{"compound": "SnSiC2", "space_group": "P3m1, #156", "method": "SCAN", "remark": "doubtful: it includes the strain energy of another functional's geometry", "formation energy per atom [eV atom⁻¹]": 0.99}
{"compound": "zinc-blende InP", "space_group": "F-43m, #216", "system": "under biaxial strain of -2% in the (001) plane", "lab value": "unstrained InP (sphalerite, F-43m): band gap = 1.35 eV (at Γ)", "method": "LDA", "calculated minimum direct band gap [eV]": 0.703}
{"compound": "Fe2Ca3Ge4O14", "space_group": "P321, #150", "method": "r²SCAN", "magnetic moment [Bohr magnetons per atom]": 0.00}
{"compound": "HgZnAl6 intermetallic", "space_group": "P4/mmm, #123", "system": "under biaxial strain of +1.2% in the (110) plane", "method": "r²SCAN", "electronic DOS in a window of about ±0.2 eV centered on the Fermi energy [states/eV per atom]": 0.337, "mean in-plane stress (negative in compression) [GPa]": 1.592}
{"compound": "Mg4SSeTe2", "space_group": "I4/mmm", "method": "LDA", "m_h* (harmonic average over directions) [m_0]": 0.514}
{"compound": "SiH", "space_group": "P-3m1", "system": "-1% biaxial strain in the (0001) plane", "lab value": "unstrained SiH (P-3m1): volume = 17.15 Å³/atom (diffraction)", "method": "rev-vdW-DF2", "cell volume per atom [A^3/atom]": 16.0}
{"compound": "ScWMn11 intermetallic", "space_group": "Cm, #8", "method": "GGA-PBE", "lattice parameter a [angstrom]": 11.72, "unit-cell parameter b [angstrom]": 4.608, "lattice constant c [angstrom]": 8.245, "interaxial angle β in the conventional cell [degrees]": 134.3}
{"compound": "cubic CdS", "space_group": "F-43m, #216", "system": "under biaxial strain of +1.5% in the (111) plane", "method": "GGA-PBEsol", "lowest optical-branch frequency at the BZ center (negative for an imaginary mode) [cm⁻¹]": 226.8}
{"compound": "cubic double perovskite Pb2CoTeO6", "method": "GGA-PBEsol", "remark": "not the ground state", "magnetic moment [Bohr magnetons per atom]": 0.30}
{"compound": "Sn4Ge3Si5", "space_group": "Cm", "method": "LDA", "lattice parameter a [angstrom]": 11.37, "unit-cell parameter b [angstrom]": 4.104, "lattice constant c [angstrom]": 13.70, "crystallographic density D_x [g/cm3]": 4.331, "nearest-neighbor distance averaged over all atoms [angstrom]": 2.429, "interaxial angle β in the conventional cell [degrees]": 90.51}
{"compound": "Sc2O2Se", "space_group": "I4/mmm, #139", "method": "GGA-PBE", "electron band mass [m_0]": 3.20}
{"compound": "Na2CuP (sodium copper phosphide)", "space_group": "Cmcm, #63", "system": "uniaxially strained by +2.4% along [100]", "method": "BLYP+D3", "electron band mass [m_0]": 0.25}
{"compound": "Ni4GeSi3", "space_group": "P21, #4", "method": "PET-OMat-S (machine-learned potential)", "remark": "doubtful: it relaxed to a cell whose proportions differ from the given one's by over 8%", "G_VRH [GPa]": 59.12, "Young's modulus (Voigt–Reuss–Hill average) [GPa]": 157.5, "Voigt-Reuss-Hill Poisson ratio ν_VRH": 0.332, "polycrystalline longitudinal elastic wave velocity v_l [km s⁻¹]": 6.007, "shear sound speed (polycrystalline) [km s⁻¹]": 3.014, "Debye temperature from elastic constants [K]": 433.8}
{"compound": "La2MnPdSi2", "space_group": "P21/c", "method": "GGA-PBE", "cell volume per atom [A^3/atom]": 21.5}
{"compound": "SnCs4PI3", "space_group": "P-6m2, #187", "system": "uniaxially strained by +1.5% along [0001]", "method": "GGA-PBE", "σ_uniaxial (tensile > 0) [GPa]": 0.662}
{"compound": "PbTi2ZrO6 (lead titanium zirconium oxide)", "space_group": "R32, #155", "method": "GGA-PBE", "lattice parameter a [angstrom]": 5.618, "lattice constant c [angstrom]": 13.31, "crystallographic density D_x [g/cm3]": 6.709, "nearest-neighbor distance averaged over all atoms [angstrom]": 2.049}
{"compound": "Ba3Sn2 intermetallic", "space_group": "P43212, #96", "system": "uniaxially strained by -1% along [001]", "method": "MACE-MPA-0 (machine-learned potential)", "cell volume per atom [A^3/atom]": 39.8}
{"compound": "LaSi2TaO8", "space_group": "I-4m2, #119", "system": "external pressure of 7.5 GPa", "method": "r²SCAN", "cell volume per atom [A^3/atom]": 11.4}
{"compound": "LiNbO3-type SnMgO3", "system": "uniaxially strained by -2% along [0001]", "method": "PET-OMat-S (machine-learned potential)", "cell volume per atom [A^3/atom]": 11.5}
{"compound": "Sn2C5Si", "space_group": "P3m1, #156", "method": "r²SCAN", "formation energy per atom [eV atom⁻¹]": 1.10}
{"compound": "BiSbS3", "space_group": "Immm, #71", "system": "external pressure of 4 GPa", "method": "r2SCAN+D3(BJ)", "cell volume per atom [A^3/atom]": 22.7}
{"compound": "AlIn6As4Sb3", "space_group": "R3m, #160", "system": "under biaxial strain of +1% in the (0001) plane", "method": "PET-OMat-S (machine-learned potential)", "strain energy [meV atom⁻¹]": 1.730, "mean in-plane stress (negative in compression) [GPa]": 0.873}
{"compound": "TiSiC2", "space_group": "Cm, #8", "system": "+1.6% biaxial (001) strain at constant perpendicular cell length", "method": "GGA-PBE", "m_h* (harmonic average over directions) [m_0]": 0.946, "strain energy [meV atom⁻¹]": 7.753, "mean in-plane stress (negative in compression) [GPa]": 6.364}
{"compound": "MgCdSn2Se4 (magnesium cadmium tin selenide)", "space_group": "Cmmm, #65", "system": "uniaxially strained by +1.6% along [001]", "method": "GGA-PBE", "cell volume per atom [A^3/atom]": 25.3}
{"compound": "AlB7N8", "space_group": "Cmm2, #35", "system": "-1.5% axial strain along [100] at fixed cross-section", "method": "HSE06@PBE", "calculated minimum direct band gap [eV]": 5.499}
{"compound": "Rb5Ag3", "space_group": "P3m1", "method": "PET-OMat-S (machine-learned potential)", "cell volume per atom [A^3/atom]": 59.0}
{"compound": "In6P5As", "space_group": "Pm, #6", "system": "under biaxial strain of +1% in the (001) plane", "method": "GFN1-xTB (tight binding)", "strain energy [meV atom⁻¹]": 1.669, "mean in-plane stress (negative in compression) [GPa]": 1.044}
{"compound": "VMo2N3 (vanadium molybdenum nitride)", "space_group": "P-6m2, #187", "system": "under biaxial strain of +2.4% in the (11-20) plane", "method": "GGA-PBEsol", "cell volume per atom [A^3/atom]": 9.7}
{"compound": "K2Zn6O7 (potassium zinc oxide)", "space_group": "P42/mnm, #136", "system": "under biaxial strain of -2.4% in the (001) plane", "lab value": "unstrained K2Zn6O7 (P42nm): volume = 13.20 Å³/atom (diffraction)", "method": "r²SCAN", "cell volume per atom [A^3/atom]": 12.7}
{"compound": "FeRuCTe", "space_group": "Pmn21, #31", "method": "GGA-PBEsol", "remark": "not the ground state", "calculated electronic band gap [eV]": 0.00}
{"compound": "Sc3AlN4 (scandium aluminum nitride)", "space_group": "P-6m2, #187", "method": "HSE", "calculated minimum direct band gap [eV]": 2.977}
{"compound": "FeCo3 intermetallic", "space_group": "Pmmm, #47", "system": "uniaxially strained by +1% along [010]", "method": "PET-OMat-S (machine-learned potential)", "cell volume per atom [A^3/atom]": 11.1}